DFT results

We ran r2SCAN on tungsten oxytrichloride (P42/mnm) and found that its ΔHf is -1.44 eV per atom. Experiment gives WOCl3 (phase not stated) a formation enthalpy of -694.1 kJ/mol (single crystal).
We ran r2SCAN+rVV10 on InGaS2 (I4/mcm) and found that its ΔHf is -0.65 eV per atom.
We ran r2SCAN on Mn4C (Pm-3m) and found that its ΔHf is -0.08 eV per atom.
We ran r2SCAN+U on VTcF6 (C2/m) and found that its ΔHf is -2.54 eV per atom.
We ran r2SCAN on KNaSi2O5 (P21) and found that its ΔHf is -2.71 eV per atom.
We ran r2SCAN on LiRhGe (P4/nmm) and found that its ΔHf is -0.61 eV per atom.
When Ti4MoAl5 (P4/m) is calculated with r2SCAN, the ΔHf is -0.41 eV per atom.
When Ag3PS3 (R3m) is calculated with r2SCAN+D4, the ΔHf is -0.15 eV per atom.
When TlLaF6 (P21/m) is calculated with r2SCAN, the ΔHf is -3.24 eV per atom.
We ran r2SCAN on strontium tantalum oxynitride (Imma) and found that its ΔHf is -2.61 eV per atom.
We ran HSE06 on SrGe(BO3)2 (R-3) and found that its ΔHf is -2.48 eV per atom.
When Ge2SeS (P21/m) is calculated with r2SCAN+rVV10, the ΔHf is -0.24 eV per atom.
When GaMoI2Br4 (Pmma) is calculated with r2SCAN+U+rVV10, the ΔHf is -0.70 eV per atom.
We ran r2SCAN on Hf3BN (P21/m) and found that its ΔHf is -1.15 eV per atom.
When NaTl3 (Fm-3m) is calculated with r2SCAN, the ΔHf is -0.08 eV per atom.
We ran r2SCAN+U on manganese uranate (Imma) and found that its ΔHf is -2.85 eV per atom.
When CuGe4P3 (P2221) is calculated with r2SCAN, the ΔHf is -0.07 eV per atom.
We ran HSE06 on PbHgF3 (P-3m1) and found that its ΔHf is -1.93 eV per atom.
When BaZn(CO3)2 (R-3) is calculated with PBE0, the ΔHf is -1.93 eV per atom.
When NaRhP (P4/nmm) (no spin) is calculated with r2SCAN, the ΔHf is -0.69 eV per atom.
When Tl2TeBr6 (I4/m) is calculated with r2SCAN, the ΔHf is -0.70 eV per atom.
We ran r2SCAN on Nb5Co9Ga3Ge2 (I-4m2) and found that its ΔHf is -0.33 eV per atom.
We ran r2SCAN on LiMg2Sn (Fm-3m) and found that its ΔHf is -0.15 eV per atom.
We ran r2SCAN+U on MgCoF6 (P21/c) and found that its ΔHf is -2.53 eV per atom.
We ran PBE on Sr2SiS4 (Ama2) and found that its ΔHf is -1.58 eV per atom.
We ran r2SCAN on SrPt2Ge2 (P4/nmm) and found that its ΔHf is -0.85 eV per atom.
When LiCaN (P63/mmc) is calculated with r2SCAN, the ΔHf is -0.70 eV per atom. In the lab, LiCaN (Pnma) shows a formation enthalpy of -0.749 eV/atom (powder, high-temperature oxide melt drop solution calorimetry).
We ran HSE06 on ZnTaO2N (Cc) and found that its ΔHf is -1.75 eV per atom.
We ran r2SCAN on Ti2VMnOs4 (P4/mmm) and found that its ΔHf is -0.47 eV per atom.
When NaCo3O6 (Cmcm) is calculated with r2SCAN, the ΔHf is -1.34 eV per atom.
We ran r2SCAN on Na2Ta6B3S6 (P-31m) and found that its ΔHf is -1.16 eV per atom.
We ran r2SCAN on PaAl2 (P63/mmc) and found that its ΔHf is -0.34 eV per atom.